DFT results

Y3Ga4Al7 in C2/m | r2SCAN meta-GGA | volume per atom 19 Å^3/atom
Ir4WTi5 in P4/mmm | r2SCAN meta-GGA | volume per atom 15 Å^3/atom
C12H18O5 in P-1 | r²SCAN+rVV10 | volume per atom 8 Å^3/atom
InPd2Sc3 in P4/mmm | r2SCAN meta-GGA | volume per atom 19 Å^3/atom
Sr2GeSe4 in P2_1 | r²SCAN+rVV10 | volume per atom 28 Å^3/atom; vs measured: Sr2GeSe4 (Ama2): volume 28.70 Å³/atom (diffraction)
UCe3Rb4S8 in R-3m | r²SCAN+rVV10 | volume per atom 29 Å^3/atom
TiCuBi2O6 in P2_1/c | r2SCAN meta-GGA | volume per atom 12 Å^3/atom
Ir4Rh3Cr2 in C2/m | r2SCAN meta-GGA | volume per atom 14 Å^3/atom
MnMg2SrSe4 in Cmcm | r2SCAN meta-GGA | volume per atom 24 Å^3/atom
La2SeS in R-3m | r²SCAN+rVV10 | volume per atom 27 Å^3/atom
Pd2GeSi in Pmc21 | r2SCAN meta-GGA | volume per atom 15 Å^3/atom
PdRhLaP2 in P4/nmm | r2SCAN meta-GGA | volume per atom 18 Å^3/atom
RhTaTi3 in C2/m | r2SCAN meta-GGA | volume per atom 16 Å^3/atom
In3ZnPd4 in P4/mmm | r2SCAN meta-GGA | volume per atom 17 Å^3/atom
CoTi3Zr3Se2 in P-62m | r2SCAN meta-GGA | volume per atom 17 Å^3/atom
Sn3AuMg4 in P4/mmm | r2SCAN meta-GGA | volume per atom 22 Å^3/atom